{"formula": "orthorhombic La2WN3", "sg": "Immm, No. 71", "xc": "r2SCAN meta-GGA", "bulk modulus B0 [GPa]": 157}
{"formula": "tetragonal Sc4Mg3Cu", "sg": "P4/mmm, No. 123", "xc": "DFT-LDA", "bulk modulus B0 [GPa]": 60}
{"formula": "cubic RhSi", "sg": "P213, No. 198", "xc": "r2SCAN meta-GGA", "bulk modulus B0 [GPa]": 246}
{"formula": "hexagonal SrPd3Zn2", "sg": "P6/mmm, No. 191", "xc": "r2SCAN meta-GGA", "bulk modulus B0 [GPa]": 104}
{"formula": "monoclinic Co23Rh24AuAs24", "sg": "Pm, No. 6", "xc": "r2SCAN meta-GGA", "bulk modulus B0 [GPa]": 197}
{"formula": "orthorhombic VMoAs2", "sg": "Pmc21, No. 26", "xc": "r2SCAN meta-GGA", "bulk modulus B0 [GPa]": 131}
{"formula": "tetragonal Pr2NbSbO8", "sg": "I-4m2, No. 119", "xc": "r2SCAN meta-GGA", "bulk modulus B0 [GPa]": 121}
{"formula": "tetragonal Mn2Ga5", "sg": "P4/mbm, No. 127", "xc": "r2SCAN meta-GGA", "bulk modulus B0 [GPa]": 83}
{"formula": "La4Mg3Sn", "sg": "R-3m", "xc": "r2SCAN+rVV10", "bulk modulus B0 [GPa]": 39}
{"formula": "perovskite CaSnO3", "xc": "r2SCAN meta-GGA", "bulk modulus B0 [GPa]": 166, "experimental value": "bulk modulus 163 GPa (high-pressure diffraction)"}
{"formula": "orthorhombic MnV2O5", "sg": "Cmcm, No. 63", "xc": "r2SCAN+U", "bulk modulus B0 [GPa]": 166}
{"formula": "Au2Sn3", "sg": "P63/mmc", "xc": "r2SCAN meta-GGA", "bulk modulus B0 [GPa]": 79}